First-principles data

TiRhAs in F-43m, no. 216 | r2SCAN meta-GGA | a-axis lattice constant 5.860 Å | mass per unit volume 7.449 g/cm³ | average distance from each atom to its closest neighbor 2.538 Å | min. internuclear distance 2.538 Å
TiRuAl2 in F-43m, no. 216, Sc incorporated on the Ti sublattice (Sc_Ti), 1 in every 16 substituted | r2SCAN meta-GGA | a-axis lattice constant 6.128 Å | average of the 8 shortest interatomic distances from the doping site 2.723 Å | atomic volume change ΔΩ/Ω0 0.557 %
NbFe4B2, slab model of the (100) surface, ~8 Å thick, indexed on the ordered crystal's axes | GGA-PBEsol | a-axis lattice constant 3.349 Å | lattice parameter b 11.99 Å | average distance from each atom to its closest neighbor 2.047 Å | thickness d from the bottommost to the topmost atom 7.005 Å
MgSc2MoO6 in R3, no. 146 | r2SCAN meta-GGA | a-axis lattice constant 5.248 Å | lattice constant c 14.19 Å
CuBC4N4 in P-43m, Al substituting for B, 1 in 4 | r2SCAN meta-GGA | a-axis lattice constant 5.488 Å | average of the 4 shortest interatomic distances from the doping site 1.946 Å | atomic volume change ΔΩ/Ω0 5.703 %
Rh3Cu in I4/mmm, no. 139, Ag incorporated on the Cu sublattice (Ag_Cu), 25% Ag doping | r2SCAN meta-GGA | a-axis lattice constant 3.788 Å | lattice constant c 15.16 Å | average of the 12 shortest interatomic distances from the doping site 2.711 Å | atomic volume change ΔΩ/Ω0 2.376 %
HfRh2Ag in P4/mmm, no. 123 | r2SCAN meta-GGA | a-axis lattice constant 4.125 Å | lattice constant c 3.705 Å
Ta2S5 in C2/c, no. 15 | r2SCAN meta-GGA | a-axis lattice constant 15.18 Å | lattice parameter b 6.257 Å | lattice constant c 6.744 Å | mass per unit volume 5.633 g/cm³ | average distance from each atom to its closest neighbor 2.297 Å | β (conventional cell) 106.0 °
YHf2Zr3N6 in P-1 | r2SCAN meta-GGA | a-axis lattice constant 3.254 Å | lattice parameter b 6.535 Å | lattice constant c 7.286 Å
Sc4Ru3Ga in R-3m, no. 166 | r2SCAN meta-GGA | a-axis lattice constant 4.560 Å | lattice constant c 22.35 Å | mass per unit volume 6.840 g/cm³ | average distance from each atom to its closest neighbor 2.744 Å | min. internuclear distance 2.697 Å
LaIrNi2 in R3m, no. 160, Ag incorporated on the Ir sublattice (Ag_Ir), 1 in every 8 substituted | r2SCAN meta-GGA | a-axis lattice constant 4.238 Å | lattice constant c 14.56 Å | average of the 7 shortest interatomic distances from the doping site 2.652 Å | atomic volume change ΔΩ/Ω0 0.066 %
tetragonal silver gallium sulfide, Te incorporated on the Ag sublattice (Te_Ag), 10% Te doping | r2SCAN meta-GGA | a-axis lattice constant 5.839 Å | lattice constant c 10.25 Å | average of the 4 shortest interatomic distances from the doping site 2.877 Å | atomic volume change ΔΩ/Ω0 1.476 %
CdZnTe2 in P3m1, no. 156, Sb incorporated on the Te sublattice (Sb_Te) (next to 1 Cd and 3 Zn), 1 in every 18 substituted | r2SCAN meta-GGA | a-axis lattice constant 4.450 Å | lattice constant c 7.401 Å | average of the 4 shortest interatomic distances from the doping site 2.642 Å | atomic volume change ΔΩ/Ω0 -0.341 %
UCoAl in P-62m, no. 189 | GGA-PBEsol | a-axis lattice constant 6.442 Å | lattice constant c 3.984 Å; vs lab value: a = 6.686, c = 3.966 Å
BeGaAlSe4 in I-4, no. 82 | r2SCAN meta-GGA | a-axis lattice constant 5.427 Å | lattice constant c 10.70 Å
CoAlGe in P4/nmm, no. 129, Pb incorporated on the Ge sublattice (Pb_Ge), 1 in every 8 substituted | r2SCAN meta-GGA | a-axis lattice constant 3.967 Å | lattice constant c 5.535 Å | average of the 10 shortest interatomic distances from the doping site 2.785 Å | atomic volume change ΔΩ/Ω0 3.196 %